DFT results

Q: What does r2SCAN+rVV10 give for Ag3GaI4 in P6_3/mmc?
A: The calculated density is 6.28 g/cm³, the signed distance to the hull of all other phases (positive above) is 127 meV/atom and the atomization energy per atom is 2.53 eV per atom.

Task: estimate the r2SCAN+rVV10 result for Sn2SiTe6 in Cm.
Answer: calculated density 5.50 g/cm³, signed distance to the hull of all other phases (positive above) 131 meV/atom, atomization energy per atom 3.02 eV per atom and N(EF) 0.09 per eV per atom

Q: What does r2SCAN+rVV10 give for BiTeS4 in P-1?
A: The formation enthalpy is -0.13 eV per atom.

Q: What does r2SCAN give for Ge2Si in P-3m1?
A: The calculated density is 4.40 g/cm³, the signed distance to the hull of all other phases (positive above) is 9 meV/atom and the atomization energy per atom is 4.13 eV per atom.

Q: What does r2SCAN give for LiMn2Zn in F-43m?
A: The calculated density is 5.31 g/cm³, the signed distance to the hull of all other phases (positive above) is 73 meV/atom, the atomization energy per atom is 2.41 eV per atom and the N(EF) is 0.68 per eV per atom.

Q: What does r2SCAN+rVV10 give for Li2AgAs in Cmcm?
A: The calculated density is 4.68 g/cm³ and the atomization energy per atom is 2.87 eV per atom.

Q: What does HSE06 fit to orders, Monte Carlo give for Fe3O3(OH)3·H2O in P2_1 (transition: Néel) (remark: from a model that lacks a coupling along its rows)?
A: The Néel temperature from HSE06 energy mapping is 396 K.

As measured, YF3 (Pnma) has a volume of 11.95 Å³/atom (diffraction) and a formation enthalpy of -1718 kJ/mol (at 298 K).
Q: What does the learned potential PET-MAD, at its own relaxed structure and not DFT's give for YF3 in P6_3/m?
A: The MLIP-relaxed volume is 13.39 A^3/atom, the formation energy from a machine learning potential at its own optimized geometries is -4.491 eV per atom and the energy relative to competing phases from a machine-learning potential at its own optimized geometries is 16 meV/atom.